DFT results

[GGA-PBE] ScTaO4 in I-4m2: lattice parameter a = 3.954 angstrom, cell parameter along the c axis = 10.36 angstrom, density = 5.943 g/cc, average nearest-neighbor distance = 2.006 angstrom
[GGA-PBE] BaSrZr2S6 in P-6m2, at 4 GPa: lattice parameter a = 6.660 angstrom, cell parameter along the c axis = 6.096 angstrom, density = 4.253 g/cc, average nearest-neighbor distance = 2.694 angstrom, distance from sulfur to the closest atom in its first coordination shell = 2.534 angstrom, maximum distance from S to its first-shell neighbors = 2.536 angstrom
[GGA-PBE] Cu2SSe in P3m1, at 10 GPa: lattice parameter a = 3.759 angstrom, cell parameter along the c axis = 16.49 angstrom, density = 5.879 g/cc, average nearest-neighbor distance = 2.234 angstrom
[GGA-PBEsol] half-Heusler MgCuBi in F-43m: lattice parameter a = 6.336 angstrom, density = 7.753 g/cc, average nearest-neighbor distance = 2.743 angstrom, distance from bismuth to the closest atom in its first coordination shell = 2.743 angstrom, maximum distance from Bi to its first-shell neighbors = 2.743 angstrom [measured: a = 6.269 Å (cubic)]
[PBE+U] FeZnGeO4 in Pnma: lattice parameter a = 10.72 angstrom, unit cell dimension b = 6.211 angstrom, cell parameter along the c axis = 4.998 angstrom
[GGA-PBEsol] In2SbCl in Pmn2_1, -2% [010] uniaxial strain: lattice parameter a = 4.531 angstrom, unit cell dimension b = 9.061 angstrom, cell parameter along the c axis = 5.545 angstrom, density = 5.643 g/cc, average nearest-neighbor distance = 2.700 angstrom, distance from indium to the closest atom in its first coordination shell = 2.596 angstrom
[DFT-LDA] B2 IrAl in Pm-3m, -1% [111] uniaxial strain: lattice parameter a = 2.973 angstrom, density = 13.85 g/cc, average nearest-neighbor distance = 2.553 angstrom, distance from iridium to the closest atom in its first coordination shell = 2.553 angstrom, maximum distance from Ir to its first-shell neighbors = 2.582 angstrom, average lateral strain = 0.270 % [measured: unstrained IrAl (CsCl type, Pm-3m): a = 2.983 Å; unstrained IrAl (Pm-3m): density = 13.709 g/cm³ (X-ray)]
[GGA-PBE] HgZnSSe in R3m, under biaxial strain of +2% in the (0001) plane: lattice parameter a = 4.188 angstrom, cell parameter along the c axis = 20.34 angstrom, density = 6.079 g/cc, average nearest-neighbor distance = 2.501 angstrom, distance from selenium to the closest atom in its first coordination shell = 2.469 angstrom, maximum distance from Se to its first-shell neighbors = 2.664 angstrom
[GGA-PBE] AlInPAs in R3m, under biaxial strain of +0.8% in the (11-20) plane: lattice parameter a = 4.155 angstrom, cell parameter along the c axis = 20.36 angstrom, density = 4.079 g/cc, average nearest-neighbor distance = 2.461 angstrom, distance from indium to the closest atom in its first coordination shell = 2.561 angstrom, maximum distance from In to its first-shell neighbors = 2.686 angstrom
[GGA-PBEsol] Ba2SrSi6 in P-3m1: lattice parameter a = 4.021 angstrom, cell parameter along the c axis = 15.44 angstrom, density = 4.077 g/cc, average nearest-neighbor distance = 2.684 angstrom, distance from strontium to the closest atom in its first coordination shell = 3.148 angstrom, maximum distance from Sr to its first-shell neighbors = 3.148 angstrom
[GGA-PBEsol] CeRu2Si2 in I4/mmm: lattice parameter a = 4.154 angstrom, cell parameter along the c axis = 9.592 angstrom, density = 7.993 g/cc, average nearest-neighbor distance = 2.530 angstrom [measured: a = 4.185, c = 9.794 Å (diffraction)]
[GGA-PBE] Sn2GeSi in P3m1: lattice parameter a = 4.290 angstrom, cell parameter along the c axis = 7.242 angstrom, density = 4.864 g/cc, average nearest-neighbor distance = 2.614 angstrom, distance from germanium to the closest atom in its first coordination shell = 2.568 angstrom, maximum distance from Ge to its first-shell neighbors = 2.693 angstrom
[GGA-PBE] CsPbClI2 in Pmmm, 3 GPa: lattice parameter a = 4.342 angstrom, unit cell dimension b = 5.486 angstrom, cell parameter along the c axis = 8.269 angstrom, density = 5.306 g/cc, average nearest-neighbor distance = 3.158 angstrom, distance from lead to the closest atom in its first coordination shell = 2.743 angstrom
[GGA-PBEsol] InScMn2O6 in P-3m1: lattice parameter a = 3.350 angstrom, cell parameter along the c axis = 11.51 angstrom, density = 5.427 g/cc, average nearest-neighbor distance = 1.957 angstrom, distance from oxygen to the closest atom in its first coordination shell = 1.882 angstrom, maximum distance from O to its first-shell neighbors = 1.935 angstrom
[GGA-PBEsol] NaTiNBr in R3m, under biaxial strain of +1% in the (11-20) plane: lattice parameter a = 3.327 angstrom, cell parameter along the c axis = 20.24 angstrom, density = 4.260 g/cc, average nearest-neighbor distance = 2.360 angstrom, distance from sodium to the closest atom in its first coordination shell = 2.584 angstrom, maximum distance from Na to its first-shell neighbors = 2.605 angstrom
[rev-vdW-DF2] WMoSe4 in Pmma: lattice parameter a = 13.08 angstrom, unit cell dimension b = 3.302 angstrom, cell parameter along the c axis = 5.721 angstrom, density = 8.004 g/cc, average nearest-neighbor distance = 2.539 angstrom
[r²SCAN] HfW2TiO8 in Cmmm, -0.5% [001] uniaxial strain: lattice parameter a = 6.700 angstrom, unit cell dimension b = 6.913 angstrom, cell parameter along the c axis = 5.872 angstrom, density = 8.818 g/cc, average nearest-neighbor distance = 1.991 angstrom, distance from hafnium to the closest atom in its first coordination shell = 2.045 angstrom
[GGA-PBE] ZrFeAl in Amm2: lattice parameter a = 8.372 angstrom, unit cell dimension b = 5.160 angstrom, cell parameter along the c axis = 8.833 angstrom
[GGA-PBE] MgPr4Ni in F-43m: lattice parameter a = 14.14 angstrom [measured: a = 14.037 Å (X-ray diffraction)]
[GGA-PBE] Na2TaNbO6 in P4/mmm: lattice parameter a = 3.977 angstrom, cell parameter along the c axis = 7.954 angstrom, density = 5.488 g/cc, average nearest-neighbor distance = 2.149 angstrom
[GGA-PBEsol] VHfCN in R3m, -0.5% biaxial strain in the (0001) plane: lattice parameter a = 3.061 angstrom, cell parameter along the c axis = 14.98 angstrom, density = 10.47 g/cc, average nearest-neighbor distance = 2.131 angstrom, distance from hafnium to the closest atom in its first coordination shell = 2.213 angstrom, maximum distance from Hf to its first-shell neighbors = 2.222 angstrom
[r²SCAN] BaTiO3 in I4/m, under biaxial strain of -2% in the (001) plane: lattice parameter a = 12.35 angstrom, cell parameter along the c axis = 3.903 angstrom, density = 5.205 g/cc, average nearest-neighbor distance = 1.975 angstrom, distance from oxygen to the closest atom in its first coordination shell = 1.800 angstrom, maximum distance from O to its first-shell neighbors = 2.005 angstrom [measured: unstrained BaTiO3 (tetragonal, P4mm): density = 6.02 g/cm³ (calculated from crystal structure)]
[r2SCAN+D3(BJ)] PbSiAs2 in R3m: lattice parameter a = 3.886 angstrom, cell parameter along the c axis = 26.48 angstrom, density = 5.540 g/cc, average nearest-neighbor distance = 2.442 angstrom
[GGA-PBEsol] Zn2SnGeO6 in R3, +0.8% biaxial strain in the (0001) plane: lattice parameter a = 5.202 angstrom, cell parameter along the c axis = 13.49 angstrom, density = 6.590 g/cc, average nearest-neighbor distance = 1.951 angstrom, distance from zinc to the closest atom in its first coordination shell = 1.988 angstrom, maximum distance from Zn to its first-shell neighbors = 2.007 angstrom